Calculated properties

InAuSb2 (space group P-4m2)
functional: r²SCAN
V/N: 31.7 Å³ per atom

HgCd5S4Te2 (space group R3)
functional: r²SCAN
V/N: 28.5 Å³ per atom

PbGeSTe (space group Cm)
functional: DFT-LDA
V/N: 25.2 Å³ per atom

Na2CaGeCl6 (space group R3)
functional: r²SCAN
V/N: 25.7 Å³ per atom

graphite (C) (space group P6_3/mmc), P63/mmc before relaxation
functional: r²SCAN+rVV10
V/N: 8.7 Å³ per atom
measured: volume = 8.82 Å³/atom (diffraction)

MgSc3Mn2 (space group P4/mmm)
functional: PET-OMat-S (machine-learned potential)
V/N: 19.3 Å³ per atom

Hf3TiCN3 (space group P4/mmm)
functional: HSE
V/N: 11.3 Å³ per atom

Sc3RhIn3Si2 (space group P-62m)
functional: PET-OMAD-S (machine-learned potential)
V/N: 18.9 Å³ per atom

BaLa2HfO6 (space group R3)
functional: r²SCAN+D3(BJ)
V/N: 16.7 Å³ per atom

TaAu (space group Cmmm)
functional: PET-OMat-S (machine-learned potential)
V/N: 17.6 Å³ per atom

In6PSb5 (space group P3m1)
functional: GGA-PBEsol
V/N: 33.0 Å³ per atom

Pb5SnS5Se (space group P3m1), +1.2% biaxial strain in the (0001) plane
functional: PET-MAD-S 1.6 (machine-learned potential)
V/N: 27.2 Å³ per atom

K2CaCd2Te4 (space group C2/m)
functional: GGA-PBEsol
V/N: 33.6 Å³ per atom

AuScO2 (space group R-3m)
functional: MACE-MPA-0 (machine-learned potential)
V/N: 14.3 Å³ per atom

KAuC2 (space group P4_2/mmc)
functional: r²SCAN
V/N: 24.7 Å³ per atom

Bi3AsSe3Te3 (space group R3m)
functional: r²SCAN+D3(BJ)
V/N: 30.1 Å³ per atom

Al6Si5 (space group R-3c), -1.6% biaxial strain in the (0001) plane
functional: r²SCAN
V/N: 18.8 Å³ per atom

Nb7Au (space group P4/mmm)
functional: r²SCAN
V/N: 17.9 Å³ per atom

RbZn2BO3Cl2 (space group R32)
functional: MACE-MPA-0 (machine-learned potential)
V/N: 22.3 Å³ per atom

V2AlC MAX phase (space group P6_3/mmc), (11-20) in-plane biaxial strain of -0.5%
functional: GGA-PBEsol
V/N: 11.6 Å³ per atom

MgCdZn4Te6 (space group P3m1)
functional: SevenNet-0 (machine-learned potential)
V/N: 31.4 Å³ per atom

wurtzite CdS
functional: MACE-MPA-0 (machine-learned potential)
V/N: 26.3 Å³ per atom
measured: volume = 25.12 Å³/atom (diffraction)

Al3BN2P2 (space group P-4m2)
functional: PET-OMAD-S (machine-learned potential)
V/N: 12.8 Å³ per atom

KHF (space group C2/m)
functional: PET-MAD-S 1.6 (machine-learned potential)
V/N: 17.8 Å³ per atom

Ba2ZnSeO6 (space group Fm-3m)
functional: HSE
V/N: 12.6 Å³ per atom

RuPt2 (space group Immm)
functional: r²SCAN+rVV10
V/N: 14.5 Å³ per atom

Ge3N4 (space group P31c), +1.2% biaxial strain in the (11-20) plane
functional: PET-OMat-S (machine-learned potential)
V/N: 13.0 Å³ per atom

CaIrCuSi2 (space group I-4m2)
functional: DFT-LDA
V/N: 15.8 Å³ per atom

Ti3Fe2Zn (space group P4/mmm), at 5 GPa
functional: DFT-LDA
V/N: 12.5 Å³ per atom

BaCu2O2 (space group I4_1/amd)
functional: GGA-PBEsol
V/N: 16.0 Å³ per atom
measured: volume = 16.48 Å³/atom (diffraction)

YSc3As3S (space group Amm2)
functional: GGA-PBEsol
V/N: 20.1 Å³ per atom

AuCu5 (space group P-62m)
functional: GGA-PBEsol
V/N: 12.4 Å³ per atom